trigonal Ti2YScO6 (space group No. 156), under 4.5 GPa; SCAN; electronic density of states near the Fermi level (within about 0.2 eV): 0.370 states/eV per atom; spin polarisation in the vicinity of the Fermi level: 99.99 %; highest spin moment of any atom: 0.947 Bohr magnetons
hexagonal Na6ZnS4 (space group No. 186); r2SCAN+D3(BJ); computed E_gap: 2.75 eV [experiment: band gap = 3.47 eV (diffuse reflectance)]